formula & space group & system & method & remark & result & measured \\
\hline
trigonal MnPdFe$_{2}$ & P3m1 & (0001) in-plane biaxial strain of -1% & DFT-PBEsol & not the ground state; doubtful & DOS near E$_{F}$ (about ±0.2 eV) 1.217 states/eV per atom; average Fermi velocity 2.768 10⁵ m/s; spin polarization ratio near the Fermi energy -7.15 %; largest atomic spin magnetic moment 2.143 Bohr magnetons; strain energy E$_{s}$ 3.806 meV atom⁻¹; mean in-plane stress (negative in compression) -5.214 GPa & - \\
hexagonal diamond Sn & P6$_{3}$/mmc & - & PBE+D3(BJ) & without LO-TO splitting & highest-frequency Γ mode without LO–TO splitting 188 cm⁻¹ & Sn (beta-Sn, body-centred tetragonal, I41/amd): highest zone-centre phonon = 125.1 cm⁻¹ (300 K, Raman scattering) \\
Mg3Hg2ZnTe6 & P3m1 & - & PET-MAD-S 1.6 (machine-learned potential) & - & G$_{VRH}$ 11.64 GPa; Hill Young's modulus E$_{H}$ 31.64 GPa; C11 52.87 GPa; C12 30.47 GPa; C13 25.68 GPa; C33 68.37 GPa & - \\
rhombohedral Co$_{12}$TaTi$_{3}$ & R$\bar{3}$m & - & LDA (VWN) & - & DOS near E$_{F}$ (about ±0.4 eV) 1.227 states/eV per atom & - \\
In$_{2}$SeS & - & 2D slab, under an in-plane biaxial strain of -2% & HSE03 & - & calculated band gap 2.54 eV & - \\
In4PAs2Sb & R3m & +2% biaxial strain in the (0001) plane & SevenNet-l3i5 (machine-learned potential) & - & V/N 31.3 A^3/atom & - \\
AlF3 & Pm-3m & +2% biaxial strain in the (001) plane, other dimensions held & r²SCAN+D3(BJ) & doubtful & hole eff. mass (directional harmonic avg.) 2.385 m_0 & - \\
W2MoC2Si & Amm2 & - & PET-MAD-S 1.6 (machine-learned potential) & - & bulk modulus 267 GPa & - \\
tetragonal CoBa$_{2}$Si$_{2}$O$_{7}$ & P$\bar{4}$2$_{1}$m & - & DFT-PBEsol & - & largest atomic spin magnetic moment 2.542 Bohr magnetons & - \\
VAlO3 & R-3 & -4.5% biaxial strain in the (0001) plane, other dimensions held & optB86b-vdW & - & DOS near E$_{F}$ (about ±0.2 eV) 0.339 states/eV per atom; spin polarization ratio near the Fermi energy -90.44 %; largest atomic spin magnetic moment 0.866 Bohr magnetons & - \\
CuMnSb & I-4m2 & +2.25% biaxial strain in the (110) plane & MACE-MPA-0 (machine-learned potential) & - & V/N 19.5 A^3/atom & - \\
trigonal ScGe$_{2}$SbTe$_{5}$ & P3m1 & - & optB88-vdW & - & calculated band gap 0.38 eV & - \\
tetragonal MoWGe$_{2}$Si$_{2}$ & P4mm & - & r²SCAN+SOC & - & DOS near E$_{F}$ (about ±0.2 eV) 0.109 states/eV per atom & - \\
monoclinic Hg$_{2}$SSe & Cm & (010) in-plane biaxial strain of +0.8% & PET-OMAD-S (machine-learned potential) & - & strain energy E$_{s}$ 0.804 meV atom⁻¹; mean in-plane stress (negative in compression) 0.580 GPa & - \\
simple cubic Ge & - & - & DFT-r2SCAN & - & density 6.277 g cm⁻³; nearest-neighbor distance averaged over all atoms 2.678 angstrom; unit-cell parameter a 2.678 angstrom; avg. NN distance at the Ge site (6 neighbors) 2.678 angstrom & Ge (cubic, Fd-3m): density = 5.323 g/cm³ (298 K) \\
Hf2ZrSe3Te3 & P3m1 & - & PBE+D3(BJ) & - & formation energy -1.08 eV/atom & - \\
wurtzite ZnO & P63mc & +1.5% uniaxial strain along [11-20] & PBE+D3 & - & strain energy E$_{s}$ 1.030 meV atom⁻¹; uniaxial stress (tension positive) 1.712 GPa & - \\
trigonal Sn$_{2}$CuAu & P$\bar{3}$m1 & uniaxially strained by +3% along [1$\bar{1}$00] & DFT-PBEsol & - & DOS near E$_{F}$ (about ±0.2 eV) 0.323 states/eV per atom; strain energy E$_{s}$ 2.509 meV atom⁻¹; uniaxial stress (tension positive) 1.597 GPa & - \\
HfGeO4 & P2/c & - & SevenNet-l3i5+D3(BJ) (machine-learned potential) & - & V/N 12.2 A^3/atom & HfGeO4 (I41/a): volume = 10.34 Å³/atom (diffraction) \\
monoclinic CuC$_{5}$N$_{3}$H$_{4}$S & P2$_{1}$ & (001) in-plane biaxial strain of +1% & optB88-vdW & doubtful & hole eff. mass (directional harmonic avg.) 1.303 m_0 & - \\
tetragonal Ga$_{2}$CoTe$_{4}$ & P$\bar{4}$2m & - & DFT (LDA) & - & largest atomic spin magnetic moment 1.692 Bohr magnetons & - \\
hexagonal TiSSe & P6$_{3}$mc & constrained to the SnSSe lattice & PBE+D3(BJ) & - & calculated band gap 0.22 eV & - \\
wurtzite AlSb & P63mc & on the lattice of GaSb & DFT-PBEsol & - & bulk modulus 58 GPa & unstrained AlSb (sphalerite, F-43m): bulk modulus = 59.3 GPa (300 K, from elastic constants, ultrasonic wave propagation) \\
trigonal GeSi$_{2}$ & P3m1 & - & GFN1-xTB (tight binding) & - & V/N 22.7 A^3/atom & - \\